Computed values

| Crystal | Space group | measured | Method | Remark | Volume [Å³/atom] |
|---|---|---|---|---|---|
| orthorhombic K₂ZrRuO₆ | #38 | - | MACE-MPA-0 (machine-learned potential) | - | 16.5 |
| FeGeO3 | Pmma | FeGeO3 (C2/c): volume 11.36 Å³/atom (diffraction) | r²SCAN+rVV10 | doubtful: two programs disagree under rVV10 | 11.5 |
| rocksalt CdO | - | volume 12.94 Å³/atom (diffraction) | PBEsol+D3(BJ) | - | 12.7 |
| tetragonal AgCuHgSiS₄ | #82 | - | HSE06 hybrid DFT | - | 21.0 |
| rhombohedral SbInS₃ | #161 | - | DFT-LDA | - | 23.5 |
| orthorhombic Ni₂PdS₄ | #65 | - | HSE06 hybrid DFT | - | 15.5 |
| IrO2 | P42/mnm | volume 10.68 Å³/atom (diffraction) | DFT-LDA | - | 10.4 |
| hexagonal LuNiGa | #187 | - | MACE-MPA-0 (machine-learned potential) | - | 17.9 |
| Nb2CuAl3 | R-3m | - | HSE06 hybrid DFT | - | 15.0 |
| CaNiZnSi2 | I-4m2 | - | PET-OMat-S (machine-learned potential) | - | 16.4 |
| Cu2O | Pn-3m | volume 12.97 Å³/atom (diffraction) | GGA-PBEsol | - | 12.6 |
| cubic ScIr₂Pb | #225 | - | r2SCAN meta-GGA | - | 17.5 |